Computed values

VCrPt<sub>6</sub> in #187 by MACE-MPA-0 (machine-learned potential) → lowest optical phonon at the zone centre (negative if imaginary) 48.76 cm⁻¹
Li<sub>3</sub>TeS<sub>3</sub>F in #160 by DFT (PBEsol) → elastic constant C44 3.14 GPa, Poisson's ratio (Hill average) 0.357, hole mass (harmonic mean over directions) 1.024 m_e
Sc<sub>2</sub>Rh<sub>4</sub>Pd<sub>2</sub>B in #139 by DFT (r2SCAN) → volume 14 Å³ per atom
Cs<sub>2</sub>AuCuTe<sub>2</sub> in #12 by mBEEF → energy of formation -0.9 eV per atom
Nb<sub>5</sub>MoRu<sub>4</sub> in #123 by DFT (PBEsol) → density of states within about 0.2 eV of the Fermi level 1.080 states/eV per atom
Sr2CuO3 in Immm, +3% biaxial strain in the (100) plane by r²SCAN+D3(BJ) → theoretical band gap 0.0 eV [observed: unstrained Sr2CuO3 (single-chain cuprate, Immm): band gap = 1.5 eV]
CsSn<sub>4</sub>Bi<sub>3</sub> in #123 by DFT (r2SCAN) → theoretical band gap 0.0 eV
SiGe in #8, on the lattice of SiSn by DFT (r2SCAN) → mean distance to the nearest neighbour 2.543 Å, mean distance from the Ge site to its 4 nearest neighbours 2.625 Å
Al<sub>3</sub>BNAs<sub>3</sub> in #8 by PET-MAD-S 1.6 (machine-learned potential) → energy of formation -0.3 eV per atom
FeIr<sub>4</sub>Cd<sub>3</sub> in #123 by DFT (r2SCAN) → energy of formation 0.2 eV per atom
Ba<sub>2</sub>UCuO<sub>6</sub> in #225 by DFT (r2SCAN) → energy of formation -2.8 eV per atom
HfZr2Mg3 in I4/mmm by PET-OMAD-S (machine-learned potential) → lowest optical phonon at the zone centre (negative if imaginary) 62.28 cm⁻¹
MoSnSSe<sub>3</sub> in #8 by rev-vdW-DF2 → volume 23 Å³ per atom
Ta<sub>7</sub>Mo in #123 by SevenNet-0 (machine-learned potential) → volume 18 Å³ per atom
LaCrSi in #129 by MACE-MPA-0 (machine-learned potential) (remark: without LO-TO splitting) → top optical phonon 299 cm⁻¹
Ti2HfTaC2N2 in C2/m by DFT (r2SCAN) → volume 11 Å³ per atom
B2 MgLa in Pm-3m by RPA@r²SCAN → energy of formation -0.1 eV per atom [observed: formation enthalpy = -24.3 kJ/mol (298 K)]
Au<sub>2</sub>HgSiSeTe<sub>3</sub> in #1 by hybrid DFT (HSE06) (remark: doubtful: it includes the strain energy of another functional's geometry) → energy of formation -0.1 eV per atom
Fe<sub>4</sub>Ga<sub>5</sub>Si<sub>3</sub> in #5 by DFT (PBEsol) → energy of formation -0.1 eV per atom
Ni4In3Sn3 in P2/c by hybrid DFT (HSE06) → theoretical band gap 0.0 eV
Co<sub>3</sub>Si in #221, spins alternating (111) planes by HSE12s → theoretical band gap 0.0 eV [observed: Co3Si (phase not stated): band gap = 0 eV (metallic, no gap)]
MnFe in Pmma by DFT (PBEsol) → lattice constant a 3.881 Å, lattice constant b 2.443 Å, lattice constant c 4.234 Å, density 9.165 g/cm³, mean distance to the nearest neighbour 2.396 Å
strontium dioxide in #62, +0.5% biaxial strain in the (010) plane by DFT (r2SCAN) → volume 18 Å³ per atom [observed: unstrained SrO2 (I4/mmm): volume = 13.76 Å³/atom (diffraction)]
Sr2MgGeN in P21/m by DFT (PBEsol) → mean distance from the Mg site to its first shell of neighbours 2.054 Å
indium sesquitelluride in #44 by r²SCAN+rVV10 → energy of formation -0.4 eV per atom [observed: In2Te3 (F-43m): formation enthalpy = -47 kcal/mol (298 K)]
MnRuBr<sub>6</sub> in #12, on the lattice of CuRuBr6 by PBEsol+DMFT → largest lasting moment of a d shell in the paramagnet 4.808 μB, largest instantaneous moment of a d shell 4.827 μB
Ge<sub>4</sub>Si<sub>5</sub>C<sub>3</sub> in #156, +1.6% biaxial strain in the (0001) plane by DFT (r2SCAN) → lattice constant a 3.590 Å, lattice constant c 17.54 Å, density 3.961 g/cm³, mean distance to the nearest neighbour 2.083 Å, shortest distance from C to its first shell of neighbours 1.889 Å, longest distance from C to its first shell of neighbours 2.165 Å
IrCuO<sub>4</sub> in #65 by PBEsol+SOC → density of states within about 0.2 eV of the Fermi level 0.734 states/eV per atom, largest spin moment on one atom 0.090 μB, largest orbital moment on one atom, in size 0.009 μB
BaSn in P4/mmm by DFT (PBEsol) → volume 34 Å³ per atom [observed: BaSn (Cmcm): volume = 38.53 Å³/atom (diffraction)]
cubic barium calcium tungsten oxide by MACE-MPA-0 (machine-learned potential) → shear modulus (Hill average) 60.40 GPa, Young's modulus (Hill average) 152.6 GPa, elastic constant C11 205.1 GPa, elastic constant C12 58.75 GPa, elastic constant C44 53.12 GPa, Poisson's ratio (Hill average) 0.263
SrCa<sub>2</sub>Cr<sub>3</sub>Ni<sub>3</sub>P<sub>6</sub> in #22, at 9 GPa by DFT (r2SCAN) → longest distance from Sr to its first shell of neighbours 3.176 Å, change in volume -11.09 %
K3RbCdP2 in R3m by PET-MAD-S 1.6 (machine-learned potential) → volume 37 Å³ per atom